We ran evGW@r2SCAN on Rb₂PtC₆N₆ [P-31m] (at the lattice parameters of K₂PtC₆N₆) and found that its theoretical lowest direct bandgap is 10.36 eV. When Y₃GaO₆ [Cmc2₁] is calculated with HSE06, the theoretical lowest direct bandgap is 5.535 eV and the optical transition energy (median) is 10.87 eV. In experiments on Y3GaO6 (Cmc21), the band gap is 5.49 eV (powder, UV-visible absorption). When Mg₂SnZnSe₄ [C2/m] is calculated with r2SCAN, the theoretical lowest direct bandgap is 1.569 eV. We ran HSEsol on Pb₂Sn₂HgS₅ [Cm] (+1% equibiaxial strain in (001)) and found that its theoretical lowest direct bandgap is 1.006 eV. We ran rVV10 on C₉H₅N [P-1] (biaxially strained by +1.5% in the (001) plane, cell otherwise fixed) and found that its theoretical lowest direct bandgap is 2.889 eV. We ran sX-LDA on cubic trisilver phosphate ([001] axis strained by +1.6%, remaining dimensions unchanged) and found that its theoretical lowest direct bandgap is 1.947 eV and its optical transition energy (median) is 10.05 eV. When Pb₄CdTe₅ [Immm] is calculated with HSE06, the theoretical lowest direct bandgap is 1.327 eV. We ran r2SCAN0 on C₅BCl₂MnO₅ [Fdd2] (under 2 GPa) and found that its theoretical lowest direct bandgap is 6.016 eV. We ran PBEsol on monoclinic caesium tetraiodocadmate [P2₁/m] and found that its theoretical lowest direct bandgap is 2.747 eV. We ran GW (G₀W₀@HSE06) on Al2Ge2O7 [C2/m] (at 9 GPa) and found that its theoretical lowest direct bandgap is 7.630 eV. When Mg₂ZrHfN₄ [P2/m] is calculated with rVV10, the theoretical lowest direct bandgap is 1.173 eV. When elemental bromine [Cmce] is calculated with HSE06+D3, the theoretical lowest direct bandgap is 2.932 eV.